Compound & Symmetry & System & Theory & Result & experiment \\
\hline
RaP3 & C2/m & - & r2SCAN + SOC & spin splitting of the valence band 0.00 meV; valence-band spin-splitting constant 0.00 eV Å; CB spin splitting 0.00 meV; coefficient α of the linear-in-k spin splitting in the conduction band 0.00 eV Å & - \\
PdF2-type zinc fluoride & - & - & r2SCAN & average volume per atom 11 Å³/atom & ZnF2 (P42/mnm): volume = 11.56 Å³/atom (diffraction) \\
NaAcBe2H8 & P-3 & - & r2SCAN & average volume per atom 12 Å³/atom & - \\
scandium magnesium oxide (Sc9Mg3O2) & P-3m1, no. 164 & - & r2SCAN & electron count per formula unit in the interstitial region 1.64 & - \\
PtGa2Al6 intermetallic & Immm, no. 71 & - & r2SCAN & first-neighbor distance r(Pt–Al) 2.51 Å; first-neighbor distance r(Ga–Al) 2.61 Å & - \\
CaPd4CuGa2 intermetallic & R-3m, no. 166 & - & r2SCAN & unsigned quadrupole coupling constant (QCC) of Cu 6.52 MHz; highest-frequency Cu NQR line 3.26 MHz; Vzz(Ga) 6.69 ×10²¹ V/m²; ηQ(Ga) 0.00; unsigned quadrupole coupling constant (QCC) of Ga 27.7 MHz; highest-frequency Ga NQR line 13.8 MHz & - \\
Mg5AuGa2 intermetallic & Pbam, no. 55 & - & r2SCAN & first-neighbor distance r(Mg–Au) 2.73 Å; first-neighbor distance r(Mg–Ga) 2.83 Å & - \\
CaGa2GeO6 & C2/c, no. 15 & - & r2SCAN & electron occupation of the 4s subshell per gallium atom 0.5; occupied Ga 4s band center relative to the valence band maximum -5.44 eV; electron occupation of the 4p subshell per gallium atom 0.8; occupied Ga 4p band center relative to the valence band maximum -3.30 eV; electron occupation of the 4s subshell per germanium atom 0.6; occupied Ge 4s band center relative to the valence band maximum -7.13 eV & - \\
Mn2Ni9Zn & P4/mmm & - & r2SCAN + SOC & spin magnetization 1.06 T & - \\
SrFeO3 (strontium ferrate(IV)) & P21/m, no. 11 & - & HSE06 & largest unsigned sphere-projected magnetic moment among iron sites 3.10 μ_B; largest unsigned sphere-projected magnetic moment among oxygen sites 0.15 μ_B & SrFeO3 (Pm-3m): ordered moment = 0.3 μB (for O, approximate value, neutron diffraction); SrFeO3 (cubic perovskite, Pm-3m): ordered moment = 2.7 μB (for Fe, 77 K, stoichiometric, helical order) \\
In3Sn2Bi2 intermetallic & Immm, no. 71 & - & r2SCAN+rVV10 & real permittivity ε′ at 633 nm -23; imaginary relative permittivity (2nk) at 633 nm 25 & - \\
cesium calcium indium sulfide (CsCaInS3) & Cmcm, no. 63 & - & r2SCAN+rVV10 & average volume per atom 29 Å³/atom & - \\
KMgBO3 & P213 & - & r2SCAN & modulus of elasticity in shear 26.0 GPa; Young's modulus (Y) 68.6 GPa; Poisson ratio (ν) 0.32; D_calc 2.57 g/cc; B 62.1 GPa; universal anisotropy index A^U 0.08 & density = 2.543 g/cm³ (powder, X-ray density, X-ray diffraction) \\
sodium manganese neptunium selenide (Na3Mn2NpSe6) & C2/m, no. 12 & Mössbauer signal from 237Np nuclei & r2SCAN & isomeric shift of Np referred to NpAl2 -2 mm/s & - \\
VCl5 (vanadium pentachloride) & P-1, no. 2 & - & r2SCAN+rVV10 & average volume per atom 24 Å³/atom & - \\
La5Sn2NTe & P4/mmm & - & r2SCAN+rVV10 & electron occupation of the 5d subshell per lanthanum atom 1.9; La 5d-band center vs. EF (occupied states) -2.11 eV; electron occupation of the 4f subshell per lanthanum atom 0.2; La 4f-band center vs. EF (occupied states) -1.92 eV; electron occupation of the 5s subshell per tin atom 1.4; Sn 5s-band center vs. EF (occupied states) -6.95 eV & - \\
iron indium tin oxide (Fe2InSnO6) & P1, no. 1 & - & HSE06 & computed bandgap 1.3 eV & - \\
CaMgPBr & R-3m, no. 166 & - & HSE06 & computed minimum direct band gap 3.44 eV; computed SOC-corrected band gap 2.76 eV & - \\
AuPS2 & Cm, no. 8 & - & r2SCAN+rVV10 & Vzz(P) 4.80 ×10²¹ V/m²; ηQ(P) 0.32 & - \\
magnesium scandium niobium nitride (MgSc2Nb3N6) & C2/m, no. 12 & - & r2SCAN & real permittivity ε′ at 633 nm -6.0; imaginary relative permittivity (2nk) at 633 nm 10 & - \\
PtB (platinum monoboride) & R-3m, no. 166 & - & r2SCAN & bulk modulus K 204 GPa & - \\
BiICl2 & C2/m, no. 12 & - & HSE06 & computed bandgap 3.4 eV & - \\
HgSbP & P3m1 & - & r2SCAN+rVV10 & electron occupation of the 3p subshell per phosphorus atom 3.7; P 3p-band center vs. EF (occupied states) -3.89 eV & - \\
β-SbO2 & C2/c & - & GW (G₀W₀@r2SCAN) & computed minimum direct band gap 4.22 eV; QP renormalization factor Z_VBM 0.79; quasiparticle renormalization factor Z at the CBM 0.82; computed SOC-corrected band gap 4.12 eV; computed direct band gap with SOC 4.21 eV & SbO2 (phase not stated): optical gap = 2.95 eV (UV spectroscopy); SbO2 (Pna21): band gap = 3.26 eV (powder, UV-vis absorption at room temperature) \\